Computed values

MACE-MPA-0 (machine-learned potential) run on orthorhombic W2Co3PtNi2 (Pmm2) finished: bulk modulus = 250 GPa
BLYP run on TiFe3Cd2 (P4/mmm) (remark: doubtful: it includes the strain energy of another functional's geometry) finished: E_f = 0.2 eV per atom
DFT-PBEsol run on monoclinic Ga3Te2Se2 (C2/m) finished: V/N = 23 Å^3/atom
DFT-HSE06 run on tetragonal Ta8Ge (I4/mmm), on the lattice of Ta8Sn finished: computed band gap = 0.0 eV
DFT-HSE06 run on Zn2ScPN4 (I-4), on the lattice of Zn2GaPN4 finished: computed band gap = 3.3 eV
DFT-PBEsol run on BaFe2Ga5 (Immm) finished: E_f = -0.2 eV per atom
DFT-r2SCAN run on tetragonal GeNi6Ga (P4/mmm) finished: density of states within about 0.2 eV of the Fermi energy = 0.566 states/eV per atom, spin polarisation in the vicinity of the Fermi level = -68.49 %, maximum atom-resolved spin moment = 0.313 μB
DFT-HSE06 run on orthorhombic Ag2SnSe3 (Cmc2_1), -4.5% biaxial strain in the (001) plane, other dimensions held finished: computed band gap = 0.8 eV; vs experimental value: unstrained Ag2SnSe3 (phase not stated): band gap = 0.81 eV (293 K, photoelectric measurements)
DFT-r2SCAN run on α-Ga2O3 (R-3c), +1.2% biaxial strain in the (10-10) plane (remark: doubtful) finished: m_h* (harmonic average over directions) = 1.291 m₀
Stillinger-Weber (force field) run on trigonal Hg2CdSeTe2 (P3m1) finished: V/N = 32 Å^3/atom
DFT-PBEsol run on Rb2K2MgP2 (R-3m) finished: effective mass of electrons = 0.21 m₀
DFT-PBEsol run on CuCd2GaS4 (Pmn21), on the lattice of CuCd2GaSe4 finished: computed min. direct gap = 0.194 eV
DFT-PBEsol run on La3YLu2O9 (P3m1), -1% biaxial strain in the (10-10) plane finished: effective mass of electrons = 1.84 m₀
DFT-HSE06 run on trigonal NaGeBiTe3 (P3m1) finished: computed band gap = 1.4 eV
DFT-r2SCAN run on orthorhombic PtGe2SeTe2 (Imm2) finished: E_f = 0.0 eV per atom
DFT-r2SCAN run on D022 TaPd3, +2.4% uniaxial strain along [100], other dimensions held finished: density of states within about 0.2 eV of the Fermi energy = 0.356 states/eV per atom, Fermi-surface average of v_F = 5.397 10⁵ m/s, elastic strain energy = 8.062 meV atom⁻¹, stress along the uniaxial loading direction (positive for tension) = 6.836 GPa
PBEsol+DMFT run on hexagonal Ni3In2Bi (P6/mmm) finished: computed band gap = 0.0 eV
DFT-r2SCAN run on orthorhombic Fe5Pt6Co (Cmmm) finished: V/N = 14 Å^3/atom
DFT-HSE06 run on orthorhombic Na2AlF5 (Immm) finished: computed min. direct gap = 8.824 eV
DFT-HSE06 run on tetragonal Pd6IrPt (P4/mmm) finished: density of states within about 0.2 eV of the Fermi energy = 0.821 states/eV per atom
DFT (LDA) run on tetragonal Fe3B2 (P4/mbm), at 3 GPa finished: computed band gap = 0.0 eV
DFT-HSE06 run on Pb4SnS4Te (I4mm) finished: computed min. direct gap = 0.928 eV
SevenNet-0 (machine-learned potential) run on Sc5BiSe4 (Immm) finished: bulk modulus = 75 GPa
PBEsol+U+SOC run on Pu2O2Se (P-3m1) finished: maximum atom-resolved spin moment = 4.713 μB, maximum absolute local orbital moment = 3.492 μB
MACE-MPA-0 (machine-learned potential) run on L21 TiCo2Sn, +3% biaxial strain in the (110) plane finished: V/N = 14 Å^3/atom; vs experimental value: unstrained TiCo2Sn (Fm-3m): volume = 13.96 Å³/atom (diffraction)
r²SCAN+rVV10 run on cubic RuPdP (F-43m) finished: density of states within about 0.2 eV of the Fermi energy = 0.376 states/eV per atom, Fermi-surface average of v_F = 7.522 10⁵ m/s
PET-OMat-S (machine-learned potential) run on tetragonal Zr3In2Ga (P4/mmm), -0.75% uniaxial strain along [100] finished: V/N = 21 Å^3/atom
r²SCAN+D3(BJ) run on trigonal WNb2S2Te4 (P3m1) finished: E_f = -0.5 eV per atom
MACE-MPA-0 (machine-learned potential) run on cubic InCr4NiSe8 (F-43m), +1.5% uniaxial strain along [001] finished: elastic strain energy = 0.722 meV atom⁻¹, stress along the uniaxial loading direction (positive for tension) = 0.731 GPa
DFT-HSE06 run on tetragonal U2Ir2Sn (P4/mbm) (remark: doubtful: it includes the strain energy of another functional's geometry) finished: E_f = -0.9 eV per atom
DFT-r2SCAN run on tetragonal Hf3Mn2Pd (P4/mmm), +2% biaxial strain in the (110) plane, other dimensions held finished: density of states within about 0.2 eV of the Fermi energy = 0.424 states/eV per atom, mean biaxial stress (tension positive) = 7.190 GPa
rev-vdW-DF2 run on trigonal ordered SnZnTe0.5S0.5Se (P3m1) finished: computed band gap = 0.0 eV